Computed values

## BiSbS3 [R3m]
DFT (r2SCAN) results
mean atomic volume: 24.5 A^3/atom

## ordered GeS0.5Se0.5 [Pmn2_1, no. 31]
rVV10 results
calculated energy band gap: 1.00 eV
experiment: GeS0.5Se0.5 (alloy, Pnma): band gap 1.38 eV (polarised absorption and photoreflectance)

## PtS [P42/mmc]
DFT (r2SCAN) results
minimum optical phonon frequency ω_min at the Γ point (imaginary modes negative): 108.8 1/cm

## Sn3Se2S4 [P-1]
WC results
remark: doubtful: it includes the strain energy of another functional's geometry
heat of formation: -0.47 eV per atom

## ordered Hf0.5Ti0.5O2 [I-4m2, no. 119]
DFT (PBE) results
mean atomic volume: 13.0 A^3/atom

## BiInSb4Te9, nanosheet, biaxial strain ε∥ = +1.6%
HSE06@PBE results
calculated energy band gap: 0.77 eV

## Sn2Ge3Se3Te2 [R3m, no. 160]
DFT (PBEsol) results
mean atomic volume: 25.4 A^3/atom

## gamma-tellurium(IV) oxide, +2.4% uniaxial deformation along [100], cell otherwise fixed
PET-OMAD-S+D3(BJ) (machine-learned potential) results
remark: doubtful: it relaxed to a cell whose proportions differ from the given one's by over 8%
total energy per atom referenced to zero strain: 5.456 meV/atom
uniaxial stress σ (positive in tension): 4.565 GPa

## La6Fe6As12P5 [Fmm2]
DFT (PBE) results
cell parameter a: 14.81 angstrom
lattice parameter b: 15.08 angstrom
c-axis lattice parameter: 10.53 angstrom

## FeCoPtNi [Pm, no. 6]
EAM (force field) results
remark: without LO-TO splitting
highest phonon wavenumber at q = 0 (without LO–TO splitting): 292 1/cm

## InGa3TeSe3 [P3m1, no. 156], +0.75% (0001) biaxial strain
PBE0 results
calculated Eg^dir: 1.642 eV

## PdIrGeSi [Pmn21]
DFT (PBE) results
heat of formation: -0.52 eV per atom

## TiNbRu4IrAl3 [Amm2, no. 38], -0.75% (100) biaxial strain
DFT (r2SCAN) results
remark: doubtful
density of states within about 0.2 eV of the Fermi energy: 0.345 states/eV per atom

## Ir2B3 [C2/m, no. 12]
RPBE results
density of states within about 0.2 eV of the Fermi energy: 0.308 states/eV per atom

## TiPtCo2Si4 [Pm, no. 6], 10 GPa
revPBE results
mean atomic volume: 13.3 A^3/atom

## La2TiMnO6 [Fm-3m, no. 225]
DFT (LDA) results
magnetic moment per atom: 0.10 Bohr magnetons per atom

## Li2AuSn [F-43m, no. 216], +1.2% (111) biaxial strain
SevenNet-l3i5 (machine-learned potential) results
mean atomic volume: 17.8 A^3/atom
experiment: unstrained Li2AuSn (F-43m): volume 16.68 Å³/atom (diffraction)

## Ni6BSi2 [P-62m, no. 189]
DFT (PBE) results
mean atomic volume: 10.3 A^3/atom
experiment: volume 10.38 Å³/atom (diffraction)

## ordered Hf0.5Zr0.5O2 [Pc, no. 7], -1.6% strain applied along the [001] axis
SevenNet-0 (machine-learned potential) results
total energy per atom referenced to zero strain: 2.487 meV/atom
uniaxial stress σ (positive in tension): -4.348 GPa

## ordered Cd0.25Zn0.75O [R3m, no. 160], fixed MgZn3O4 cell
r²SCAN0 results
calculated Eg^dir: 2.624 eV
experiment: Cd0.25Zn0.75O (alloy, P63mc): band gap 2.46 eV (film, near-band-edge luminescence)

## Zn2CdPbO4 [P4mm, no. 99]
rev-vdW-DF2 results
heat of formation: -1.04 eV per atom

## Cd2ZnTe3 [Imm2, no. 44], +1.5% uniaxial deformation along [001], cell otherwise fixed
DFT (PBEsol) results
remark: without LO-TO splitting
highest phonon wavenumber at q = 0 (without LO–TO splitting): 171 1/cm

## Sr2HfSnO6 [P4/mmm, no. 123]
TPSS results
calculated energy band gap: 2.56 eV

## WTaS4 [P2_1/m, no. 11], 6 GPa
r²SCAN+rVV10 results
calculated energy band gap: 0.00 eV

## Co3RuSi4 [R3, no. 146]
SevenNet-l3i5 (machine-learned potential) results
heat of formation: -0.59 eV per atom

## tetragonal SrTiO3 [I4/mcm], -3% biaxial strain in the (001) plane, other dimensions held
DFT (PBE) results
remark: doubtful
electron effective mass: 0.67 m₀
experiment: unstrained SrTiO3 (I4/mcm): electron mass 1.5 m_e (single crystal, quantum oscillations)

## In2AlP2As [P3m1], -1.5% biaxial strain in the (0001) plane
DFT (PBE) results
hole effective mass mh* harmonically averaged over directions: 0.164 m₀
total energy per atom referenced to zero strain: 5.043 meV/atom
half-trace of the in-plane stress tensor (compression negative): -2.144 GPa

## Sc2InGaO6 [R3, no. 146], +3% strain applied along the [1-100] axis
DFT (PBEsol) results
total energy per atom referenced to zero strain: 6.253 meV/atom
uniaxial stress σ (positive in tension): 5.851 GPa

## NbTi3Si4 [Pm]
vdW-DF-cx results
density of states within about 0.2 eV of the Fermi energy: 0.485 states/eV per atom

## 24R-carborundum [R3m, no. 160], -0.75% strain applied along the [0001] axis
Tersoff (force field) results
mean atomic volume: 9.7 A^3/atom
experiment: unstrained SiC (24-layer polytype, R3m): volume 10.37 Å³/atom (diffraction)

## lutetium orthoniobate [P-4m2, no. 115], 20 GPa
GW (G0W0 from PBE) results
remark: doubtful: the step to a band edge, which was taken from another method's bands, may not hold here
calculated energy band gap: 0.44 eV

## SrCa6Si [P4/mmm, no. 123]
DFT (PBE) results
remark: doubtful: it includes the strain energy of another functional's geometry
heat of formation: -0.01 eV per atom